DFT results

At the PBE level, HgCd2BeTe4 in Pm, No. 6 (-0.75% biaxial strain in the (010) plane) shows a unit-cell parameter a of 6.380 Å, a cell length b of 4.511 Å, a cell parameter along the c axis of 8.954 Å, a crystallographic density Dx of 6.088 g/cc, a mean NN distance of 2.655 Å and a minimum distance from Hg to its nearest neighbors of 2.840 Å.

At the r2SCAN level, Nb2VCN2 in P-3m1, No. 164 shows a density of states within about 0.2 eV of the Fermi energy of 0.632 states/eV per atom, a spin polarization near the Fermi level of 50.63 % and a max. atomic spin moment ms of 1.724 μB.

According to PBE, SnGe in I-4m2 (at 4 GPa) has a density of states within about 0.2 eV of the Fermi energy of 0.424 states/eV per atom and an avg. Fermi velocity vF of 12.63 10⁵ m/s.

According to r2SCAN, an atomically thin sheet of Ga4SeS3 (+1.6% uniaxial strain in its plane, at right angles to a shortest lattice vector, other dimensions held) (remark: doubtful) has an E_vac − E_CBM of 3.79 eV.

At the MACE-MPA-0 (machine-learned potential) level, Zr2HfSe6 in Immm, No. 71 (remark: without LO-TO splitting) shows a highest optical phonon frequency at Γ of 196 cm^-1.

At the PET-OMat-S (machine-learned potential) level, yttrium(III) oxide in R-3c, No. 167 shows a V/N of 14.8 Å³ per atom. When Y2O3 (Ia-3) is measured, the volume is 14.89 Å³/atom (diffraction).

At the PBE level, B2 CoHf (remark: doubtful) shows a density of states within about 0.2 eV of the Fermi energy of 0.837 states/eV per atom and a spin polarization near the Fermi level of 3.25 %.

According to HSE03, a sheet of SnSe has an ionization potential of 4.24 eV.

At the SevenNet-l3i5 (machine-learned potential) level, ZrHf3S8 in Cmmm, No. 65 shows a formation energy per atom of -1.31 eV atom⁻¹.

At the PBEsol level, NbTaP2 in P3m1, No. 156 shows a formation energy per atom of -0.64 eV atom⁻¹.

According to PBE, CuAu-ordered copper indium diselenide (+1% uniaxial strain along [001]) (remark: without LO-TO splitting) has a highest optical phonon frequency at Γ of 196 cm^-1. When unstrained CuInSe2 (I-42d) is measured, the highest zone-centre phonon is 212 cm⁻¹ (unpolarised far-infrared reflectivity).

According to r2SCAN, V4HfC3 in P63/mmc, No. 194 (at 7.5 GPa) has a unit-cell parameter a of 2.913 Å, a cell parameter along the c axis of 23.58 Å, a crystallographic density Dx of 8.017 g/cc, a mean NN distance of 2.135 Å, a minimum distance from C to its nearest neighbors of 1.987 Å and a longest C–X distance (X = first-shell neighbor) of 2.075 Å.

At the PET-OMAD-S (machine-learned potential) level, Li2ZrMoO6 in R3 shows a V/N of 10.6 Å³ per atom.

At the r2SCAN+rVV10 level, nickel thiophosphate in C2/m, No. 12 (+1.5% biaxial strain in the (001) plane, other dimensions held) shows a max. atomic spin moment ms of 1.427 μB. In the lab, unstrained NiPS3 (monoclinic layered honeycomb, C2/m) shows an ordered moment of 1.05 μB (for Ni, quoted from earlier experiment).

According to MACE-MPA-0 (machine-learned potential), rock-salt SnP in Fm-3m has a formation energy per atom of -0.01 eV atom⁻¹.

At the PBEsol level, V3Sb2 in R-3m shows a V/N of 17.7 Å³ per atom.

According to HSE06@PBE, Sn2SiGeO8 in Pm has a calculated Eg of 2.96 eV.

According to PBEsol, MoWTaP3 in P3m1, No. 156 has a density of states within about 0.2 eV of the Fermi energy of 0.430 states/eV per atom, an orientationally averaged unscreened plasma frequency of 4.560 eV, an in-plane Drude plasma frequency of 4.207 eV, a Drude plasma energy ħω_p along the c axis of 5.195 eV, a mean ρ0 × λ over crystal directions of 12.78 10⁻¹⁶ Ω m² and a resistivity–mean free path product in the basal plane of 14.06 10⁻¹⁶ Ω m².

According to r2SCAN, NbAlLu4O10 in Cc, No. 9 (-3.6% biaxial strain in the (100) plane, other dimensions held) has a calculated Eg of 3.73 eV.

According to MACE-MPA-0+D3(BJ) (machine-learned potential), BaCaTi2O6 in P4mm has a V/N of 12.4 Å³ per atom.

According to PBEsol, SnGeSi4 in C222, No. 21 (remark: doubtful: the gap is so narrow that the bands may be inverted) has an average electron effective mass of 0.27 m_e.

At the HSE06 level, Al2In2P3As in R3m, No. 160 (on the lattice of In2Ga2P3As) shows a calculated Eg of 1.52 eV.

At the r2SCAN+D3(BJ) level, stannic oxide in P3221, No. 154 (remark: doubtful: it includes the strain energy of another functional's geometry) shows a formation energy per atom of -1.48 eV atom⁻¹. In experiments on SnO2 (tetragonal, P42/mnm), the formation enthalpy is -580.7 kJ/mol (298 K).

According to EAM (force field), body-centered cubic platinum has a V/N of 15.0 Å³ per atom. Experiment gives Pt (Fm-3m) a volume of 15.08 Å³/atom (diffraction).